Calculated properties

ZrWC [P3m1] was studied in DFT-PBEsol, where its bulk modulus B equals 231 GPa. Within DFT-r2SCAN, In3GaSe4 [Cmmm] (+3% uniaxial strain along [001]) is found to have an a-axis lattice constant of 8.155 Å, a b-axis lattice constant of 11.46 Å, a c of 4.209 Å, a theoretical density of 6.162 g/cm3, a mean NN distance of 2.853 Å and a min. Ga–1NN distance of 2.920 Å. ordered Sc₀.₅Al₀.₅N [No. 166] was studied in DFT-PBEsol, where its calculated minimum direct band gap equals 1.432 eV. Within DFT-PBE, a 2D sheet of Bi1 Sb3 Se6 is found to have a mean NN distance of 2.652 Å, a thickness excluding van der Waals radii of 6.229 Å, an a-axis lattice constant of 4.029 Å, a b-axis lattice constant of 21.57 Å and a mean first-shell distance at the Se site of 2.722 Å. Co3NiSi8 [R-3m] (+2% biaxial strain in the (10-10) plane) was studied in GFN1-xTB (tight binding), where its volume equals 14.2 Å^3/atom. Within DFT-PBE, MnFePtNi₉ intermetallic [No. 99] is found to have a volume of 11.6 Å^3/atom. PtPd intermetallic [No. 123] (lattice parameters set to FePd values) was studied in RPBE, where its calculated band-gap energy equals 0.00 eV. Within RPBE, the niobium tungsten molybdenum oxide Nb₂WMoO₈ [No. 12] is found to have an electronic density of states near the Fermi level (within about 0.4 eV) of 0.447 states/eV per atom, a spin polarization P close to the Fermi level of -4.48 % and a largest local magnetic moment (spin contribution) of 0.797 μB. Within DFT-PBEsol, tetragonal SrTiO3 [I4/mcm] (+1.5% uniaxial strain along [001]) is found to have a mean lateral strain ε_lat of -0.425 %. Ge1 O8 Pb2 Si1 [No. 115] was studied in PET-OMat-S (machine-learned potential), where its minimum optical phonon frequency ω_min at the Γ point (imaginary modes negative) equals -171.8 cm^-1. Within MACE-MPA-0 (machine-learned potential), the hafnium zirconium niobium silicide HfZrNb₂Si₄ [No. 25] (remark: without LO-TO splitting) is found to have a highest optical phonon frequency at Γ of 367 cm^-1. Ge6 Si5 Sn1 [No. 6] (+0.8% [100] uniaxial strain) was studied in DFT-PBE, where its E(ε) − E(0) equals 0.511 meV atom⁻¹ and its σ (uniaxial, tension positive) equals 0.969 GPa. Within EAM (force field), hexagonal close-packed nickel is found to have an elastic Debye temperature θD of 417.9 K. In the lab, Ni (Fm-3m) shows a Debye temperature of 441 K (calorimetric, limit at 0 K). W3ReS8 [P-6m2] (at 0.5 GPa) was studied in DFT-PBEsol, where its electronic density of states near the Fermi level (within about 0.4 eV) equals 0.243 states/eV per atom, its spin polarization P close to the Fermi level equals 8.56 % and its largest local magnetic moment (spin contribution) equals 0.207 μB. Within DFT-PBE, the sodium hafnium chloride Na₂Hf₃Cl₈ [No. 166] (lattice parameters set to Na₂Ti₃Cl₈ values) is found to have an electronic density of states near the Fermi level (within about 0.4 eV) of 0.440 states/eV per atom. YLuO3 [P3m1] (-3% biaxial strain in the (0001) plane) was studied in CHGNet 0.3.0 (machine-learned potential), where its volume equals 13.0 Å^3/atom. 2H-gallium arsenide ((101̄0) plane strained biaxially by +1%) was studied in GFN1-xTB (tight binding), where its minimum optical phonon frequency ω_min at the Γ point (imaginary modes negative) equals 48.43 cm^-1. Within SevenNet-0+D3(BJ) (machine-learned potential), LiLa4CuO8 [Cmmm] is found to have a ΔHf of -2.90 eV per atom. Within HSEsol, a sheet of MoW3O8 is found to have a calculated minimum direct band gap of 2.680 eV. sodium indate (NaInO₂) [No. 166] ((0001) plane strained biaxially by +1.6%) was studied in DFT-PBE, where its calculated minimum direct band gap equals 1.880 eV. In the lab, unstrained NaInO2 (R-3m) shows a band gap of 3.9 eV (powder). Within PBEsol+U, the titanium iridium oxide TiIr₃O₈ [No. 12] (+3.6% [010] uniaxial strain) is found to have an electronic density of states near the Fermi level (within about 0.4 eV) of 0.427 states/eV per atom. Ba2CoReO6 [Fm-3m] was studied in SevenNet-0 (machine-learned potential), where its bulk modulus B equals 101 GPa. aluminum tantalate (AlTaO₄) [No. 15] ((001) plane strained biaxially by +0.75%) was studied in DFT-PBEsol, where its volume equals 9.5 Å^3/atom. As measured, unstrained AlTaO4 (C2/m) has a volume of 11.73 Å³/atom (diffraction). Within DFT-PBE, ordered Hf₀.₂₅Zr₀.₇₅S₂ [No. 121] is found to have an electron effective mass m* of 0.28 m_e. Within PET-MAD-S 1.6 (machine-learned potential), tungsten triselenide (WSe₃) [No. 129] is found to have a volume of 32.3 Å^3/atom. Within LDA (VWN), the hafnium vanadium sulfide HfVS₄ [No. 164] is found to have an electronic density of states near the Fermi level (within about 0.4 eV) of 0.453 states/eV per atom, a spin polarization P close to the Fermi level of 49.01 % and a largest local magnetic moment (spin contribution) of 0.954 μB. Within DFT-PBE, the tantalum tungsten molybdenum phosphide TaWMo₂P₄ [No. 25] is found to have a volume of 14.9 Å^3/atom. A sheet of As3In2GaSe6Te3 (on the lattice of Sb3In2GaSe6Te3) was studied in DFT-PBEsol, where its calculated band-gap energy equals 0.71 eV. Within DFT-PBE, copper(I) selenide (Cu₂Se) [No. 216] is found to have a volume of 16.4 Å^3/atom. In the lab, it shows a volume of 16.60 Å³/atom (diffraction). Within DFT-PBEsol, a sheet of Tl2O (+1.5% biaxial strain in its plane) is found to have an IP of 4.86 eV. Y2ScAlN4 [R3m] was studied in DFT-PBEsol (remark: without LO-TO splitting), where its highest optical phonon frequency at Γ equals 637 cm^-1. Within DFT (LDA), VPd₃ intermetallic [No. 221] (remark: not the ground state) is found to have a magnetic moment per atom of 0.32 μB per atom.